Computed values

Compound	Space group	Case	Functional	Result	experiment
trigonal Zr2SSeTe2	P3m1	-	rVV10	volume 28.0 Å³ per atom	-
yttrium nickel borocarbide	No. 139	+2.4% biaxial strain in the (100) plane	r²SCAN	density of states within about 0.2 eV of the Fermi level 0.516 states/eV per atom; Drude plasma energy (mean over directions) 4.568 eV; resistivity times mean free path, ρλ (mean over directions) 10.47 10⁻¹⁶ Ω m²; energy relative to the unstrained cell 10.07 meV/atom; mean in-plane stress, positive in tension 6.241 GPa	unstrained YNi2B2C (I4/mmm): plasma energy = 4.25 eV (by reflectance and electron energy loss)
Ca$_{2}$PF	No. 59	+3% biaxial strain in the (001) plane	HSE	longest distance from F to its first shell of neighbours 2.481 Å; strain normal to the (001) plane -2.527 %	-
GaLaSi$_{2}$	No. 164	on the lattice of LaAlSi2	r²SCAN	lowest optical phonon at the zone centre (negative if imaginary) 56.87 cm⁻¹	-